* beta-B2O3 (Cmc21): r2SCAN+rVV10 (remark: without LO-TO splitting) highest phonon wavenumber at q = 0 (without LO–TO splitting) 1261 cm⁻¹
* Al2 Cu4 Pt1 (No. 139): r2SCAN meta-GGA density ρ 9.39 g cm⁻³, decomposition energy (negative if stable) 77 meV atom⁻¹, crystal binding energy relative to isolated atoms 4.43 eV per atom, DOS(E_F) 0.30 per eV per atom
* Ca1 Ni2 Si1 (No. 194): r2SCAN meta-GGA minimum over directions of the r2SCAN phonon-limited resistivity ρ at 300 K 8.48 μΩ-cm
* Li3Ga4 (R3m): linear response in PBEsol electron-phonon mass enhancement parameter λ 0.38
* Ac3 Al1 Mg1 S7 (No. 173): time-dependent LDA position of the main maximum of −Im(1/ε) in TD-DFT 23.5 eV
* orthorhombic SrZrO₃ (No. 62): r2SCAN meta-GGA cell volume per atom 14 Å³/atom; vs lab value: volume = 13.79 Å³/atom (diffraction)
* BaZnF4 (I41/a): r2SCAN meta-GGA static k value 11
* Ba1 P3 (No. 12): r2SCAN+rVV10 wavenumber of the lowest optical phonon at the Γ point 68 cm⁻¹, maximum zone-center phonon frequency with LO-TO splitting 450 cm⁻¹
* NiAs-type TiSe, no spin: r2SCAN meta-GGA cell volume per atom 18 Å³/atom; vs lab value: TiSe (P63/mmc): volume = 17.06 Å³/atom (diffraction)
* Ca3O2(OH)2 (R-3m): r2SCAN+rVV10 net magnetization 0.0 Bohr magnetons per atom
* O1 S1 Zr1 (No. 198): DFT (PBEsol) mean relative phonon linewidth at 300 K (BTE, PBEsol) 0.7 %, smallest eigenvalue of the κ_lat tensor at T = 300 K (PBEsol) 8.60 W m-1 K-1, ratio of highest to lowest directional lattice thermal conductivity at 300 K from the Boltzmann transport equation with PBEsol 1.00, κ_L in the highest-conductivity direction (BTE, PBEsol, 300 K) 8.58 W m-1 K-1, MFP above which phonons contribute half of κ_L at 300 K from the Boltzmann transport equation with PBEsol 31.9 nm, PBEsol-BTE mean phonon thermal conductivity at 300 K neglecting phonon-isotope scattering 8.80 W m-1 K-1
* TiSn (P63/mmc), no spin: r2SCAN meta-GGA density ρ 6.22 g cm⁻³, crystal binding energy relative to isolated atoms 4.12 eV per atom, DOS(E_F) 0.45 per eV per atom
* Cu2 Si2 Y1 (No. 139): r2SCAN meta-GGA electron-phonon resistivity at 300 K 10 μΩ-cm
* As1 Be1 Ca1 F1 (No. 129): r2SCAN meta-GGA wave-like tunneling fraction of the lattice thermal conductivity at 300 K from the Boltzmann transport equation with r2SCAN 2 %, r2SCAN anisotropy ratio (max/min) of the lattice thermal conductivity κ_L at 300 K 2.0, smallest principal value of the lattice thermal conductivity tensor at 300 K calculated with the r²SCAN functional 5.82 W m-1 K-1, mode-averaged phonon linewidth normalized by frequency at 300 K with the r2SCAN meta-GGA 1.2 %, lattice thermal conductivity along the most conductive direction at 300 K (BTE, r2SCAN) 11.91 W m-1 K-1, phonon MFP at 50% of cumulative κ_L at 300 K from the Boltzmann transport equation with r2SCAN 16.5 nm
* Ba2 O6 Sn1 Ti1 (No. 225), temperature: 600, bands: hse06, doping: 21: Boltzmann transport at a constant relaxation time (r2SCAN's bands fitted to HSE06's, with spin-orbit coupling) thermopower at 600 K for hole doping of 10²¹ cm⁻³ within the constant scattering time approximation 218 μV/K, conductivity mass for p-type doping of 10²¹ cm⁻³ at 600 K 2.06 m₀, complexity factor N_v*K* for p-type doping of 10²¹ carriers/cm³ at 600 K 4.5, p-type PF_max (600 K, τ = 10 fs) 64.8 μW/(cm K²), best-axis power factor S²σ at optimal hole doping at 600 K for a relaxation time of 10 fs 64.8 μW/(cm K²), thermoelectric power factor (PF) anisotropy ratio, best/worst axis, with hole doping optimised for the best axis (T = 600 K) 1.0
* KCd(CO3)F (P-6m2): r2SCAN meta-GGA enthalpy of formation -1.9 eV per atom